Within GGA-PBEsol, rutile IrO$_2$ (-1% [100] uniaxial strain) (remark: without LO-TO splitting) is found to have a highest Γ-point phonon frequency of 753 cm^-1. When unstrained IrO2 (rutile, P42/mnm) is measured, the highest zone-centre phonon is 752 cm⁻¹ (Raman scattering).
WSe$_3$ (#221) (+2.4% biaxial strain parallel to (001)) was studied in vdW-DF-cx (remark: doubtful: the k-mesh, or the interpolation on it, may be too coarse; without LO-TO splitting), where its highest Γ-point phonon frequency equals 250 cm^-1.
Within r²SCAN, Ta$_3$Nb$_4$ (#139) (-0.75% biaxial strain parallel to (110)) (remark: without LO-TO splitting) is found to have a highest Γ-point phonon frequency of 206 cm^-1.
Cs$_3$TeO$_4$Cl (#215) was studied in GGA-PBEsol (remark: without LO-TO splitting), where its highest Γ-point phonon frequency equals 750 cm^-1.
Within GGA-PBEsol, HfTiC2 (Pmmn) (remark: without LO-TO splitting) is found to have a highest Γ-point phonon frequency of 682 cm^-1.
Within PET-OMat-S (machine-learned potential), AlAs (P42/mnm) (remark: without LO-TO splitting) is found to have a highest Γ-point phonon frequency of 367 cm^-1. Experimentally, AlAs (zinc blende, F-43m) has a highest zone-centre phonon of 363 cm⁻¹ (Raman).
Within HSE06+D3(BJ), TiSn$_2$Se$_6$ (#162) (fixed TiSn$_2$S$_6$ cell) (remark: without LO-TO splitting) is found to have a highest Γ-point phonon frequency of 321 cm^-1.
MgCu$_2$SiS$_2$Se$_2$ (#42) was studied in GGA-PBEsol (remark: without LO-TO splitting), where its highest Γ-point phonon frequency equals 462 cm^-1.
Within r²SCAN, LiCaCoH$_6$ (#216) (remark: without LO-TO splitting) is found to have a highest Γ-point phonon frequency of 1906 cm^-1.
Ca$_2$PdAu (#225) (-0.5% biaxial strain parallel to (110)) was studied in r²SCAN (remark: without LO-TO splitting), where its highest Γ-point phonon frequency equals 216 cm^-1.
Ga$_3$AlN$_2$Sb$_2$ (#8) was studied in r²SCAN (remark: without LO-TO splitting), where its highest Γ-point phonon frequency equals 907 cm^-1.
K4AgCl5 (R-3m) was studied in PBEsol+D3 (remark: without LO-TO splitting), where its highest Γ-point phonon frequency equals 215 cm^-1.
Within HSE, Ta$_2$Si (#140) (+1.2% biaxial strain parallel to (110)) (remark: without LO-TO splitting) is found to have a highest Γ-point phonon frequency of 426 cm^-1.
Within r²SCAN, ScIn2N3 (P-3m1) (-1% biaxial strain in the (0001) plane) (remark: without LO-TO splitting) is found to have a highest Γ-point phonon frequency of 615 cm^-1.
Cs$_2$LiTlCl$_6$ (#225) was studied in r2SCAN+D4 (remark: without LO-TO splitting), where its highest Γ-point phonon frequency equals 268 cm^-1.
Pb$_3$SnS$_4$ (#38) (+1.6% biaxial strain parallel to (001)) was studied in r2SCAN+rVV10 (remark: without LO-TO splitting), where its highest Γ-point phonon frequency equals 267 cm^-1.
Within PET-MAD-S 1.6 (machine-learned potential), Ta$_2$Al$_3$Si (#69) (remark: without LO-TO splitting) is found to have a highest Γ-point phonon frequency of 397 cm^-1.
Within LDA, MgIn2SnAs4 (I-42m) (at 2 GPa) (remark: without LO-TO splitting) is found to have a highest Γ-point phonon frequency of 316 cm^-1.
Within HSE, Cd$_4$ZnGa (#123) (remark: without LO-TO splitting) is found to have a highest Γ-point phonon frequency of 129 cm^-1.
Within r²SCAN, HfNbTa$_2$Ge$_2$ (#63) (remark: without LO-TO splitting) is found to have a highest Γ-point phonon frequency of 268 cm^-1.
Within SG4, epsilon-CoSi (remark: without LO-TO splitting) is found to have a highest Γ-point phonon frequency of 443 cm^-1. Measurements on it find a highest zone-centre phonon of 423.4 cm⁻¹ (B20 cubic, single crystal, 40 K, inelastic neutron scattering).
AgMn$_2$GaTe$_4$ (#121) was studied in r²SCAN (remark: without LO-TO splitting), where its highest Γ-point phonon frequency equals 199 cm^-1.
ZnAl2Se4 (P-42m) (+1.5% uniaxial strain along [110]) was studied in GGA-PBEsol (remark: without LO-TO splitting), where its highest Γ-point phonon frequency equals 398 cm^-1.
Within BLYP, MgZn$_3$O$_4$ (#115) (remark: without LO-TO splitting) is found to have a highest Γ-point phonon frequency of 568 cm^-1.